{"formula": "ZnCu", "sg": "Pmma, orthorhombic", "xc": "LDA", "theoretical bandgap energy [eV]": 0.00, "observed": "ZnCu (Pm-3m): band gap = 0 eV (metallic, no gap)"}
{"formula": "VPd2", "sg": "Immm", "xc": "PBEsol", "calculated density [g/cm³]": 10.54, "average nearest-neighbor distance ⟨d_NN⟩ [Å]": 2.662, "lattice parameter a [Å]": 2.704, "b-axis length [Å]": 3.753, "c lattice constant [Å]": 8.187, "average distance from the V site to its 12 nearest neighbors [Å]": 2.690, "observed": "a = 2.75, b = 3.751, c = 8.25 Å (diffraction, on the paper's own axes)"}